First-principles data

According to r2SCAN+rVV10, monoclinic Hg3TeSe2 (Cc) has a formation energy per atom of -0.20 eV/atom.
According to r2SCAN+rVV10, Sr6N2Te3 (I4/mmm) has a formation energy per atom of -1.45 eV/atom.
According to DFT (r2SCAN), Ca2Ga2SiO6(OH)2 (I-42m) has a formation energy per atom of -2.48 eV/atom.
At the DFT (r2SCAN) level, triclinic Cu3La8O16 (P1) shows a formation energy per atom of -2.91 eV/atom.
In experiments on Nb3Cl8 (P-3m1), the formation enthalpy is -1610 kJ/mol (Nb3Cl8 type). At the r2SCAN+rVV10 level, trigonal Nb3Cl8 (P-3m1) shows a formation energy per atom of -1.66 eV/atom.
Measurements on Fe3Se4 (C2/m) find a formation enthalpy of -235 kJ/mol (powder, 298.15 K, assessed thermochemical data). According to r2SCAN+rVV10, monoclinic Fe3Se4 has a formation energy per atom of -0.33 eV/atom.
At the DFT (r2SCAN) level, orthorhombic ZnBaOS (Cmcm) shows a formation energy per atom of -2.05 eV/atom.
According to r2SCAN+U, monoclinic Zr2NiNaF11 (C2/m) has a formation energy per atom of -3.59 eV/atom.
According to DFT (r2SCAN), monoclinic ZrCu2Sr2S5 (C2/m) has a formation energy per atom of -1.65 eV/atom.
At the r2SCAN+rVV10 level, tetragonal CrCu2S4 (I-42m) shows a formation energy per atom of -0.43 eV/atom.
According to r2SCAN+U, SrMn(PO4)2 (C2/m) has a formation energy per atom of -2.62 eV/atom.
As measured, AlYO3 (perovskite, Pnma) has a formation enthalpy of -1813.4 kJ/mol (298 K). According to DFT (r2SCAN), rhombohedral AlYO3 (R-3c) has a formation energy per atom of -3.61 eV/atom.
At the DFT (r2SCAN) level, monoclinic WMg3O6 (P21/c) shows a formation energy per atom of -2.72 eV/atom.
According to DFT (r2SCAN), Pb3ZrTi2O9 (Pmm2) has a formation energy per atom of -2.59 eV/atom.
According to DFT (r2SCAN), tetragonal SnRh2BaAs (I4mm) has a formation energy per atom of -0.81 eV/atom.
According to DFT (r2SCAN), cubic Cr2AgSe4 (Fd-3m) has a formation energy per atom of -0.65 eV/atom.
At the r2SCAN+U level, Sr3Cr2Ge3O12 (Ia-3d) shows a formation energy per atom of -2.56 eV/atom.
At the DFT (r2SCAN) level, orthorhombic Pd2RbF5 (Imma) shows a formation energy per atom of -1.86 eV/atom.
At the r2SCAN+U level, rhombohedral MnCaSr3O6 (R-3c) shows a formation energy per atom of -2.91 eV/atom.
According to DFT (r2SCAN), rhombohedral WZnMg2O6 (R3) has a formation energy per atom of -2.48 eV/atom.
At the DFT (r2SCAN) level, cubic Rh2MnS4 (Fd-3m) shows a formation energy per atom of -0.77 eV/atom.
According to DFT (r2SCAN), rhombohedral Pt2CaSr7O12 (R32) has a formation energy per atom of -2.52 eV/atom.
At the r2SCAN+rVV10 level, monoclinic TeS2O8 (C2/m) shows a formation energy per atom of -1.14 eV/atom.
According to DFT (r2SCAN), triclinic AuPdF5 (P-1) has a formation energy per atom of -1.28 eV/atom.
In the lab, NbN (phase not stated) shows a formation enthalpy of -237.7 kJ/mol (298 K). According to DFT (r2SCAN), delta′-NbN (P63/mmc) has a formation energy per atom of -1.31 eV/atom.
At the DFT (r2SCAN) level, orthorhombic LaSb3O9 (Cmcm) shows a formation energy per atom of -2.01 eV/atom.
At the DFT (r2SCAN) level, GaAl2C (P63/mmc) shows a formation energy per atom of -0.05 eV/atom.
According to DFT (r2SCAN), double perovskite UZnBa2O6 has a formation energy per atom of -3.02 eV/atom.
According to DFT (r2SCAN), HfZr2N3 (P-3m1) has a formation energy per atom of -1.92 eV/atom.
According to DFT (r2SCAN), Sr3LaRhO6 (R-3c) has a formation energy per atom of -2.73 eV/atom.
According to DFT (r2SCAN), monoclinic Zn2MoO7Se (P21) has a formation energy per atom of -1.62 eV/atom.
At the r2SCAN+rVV10 level, orthorhombic Cs2SiP2 (Ibam) shows a formation energy per atom of -0.64 eV/atom.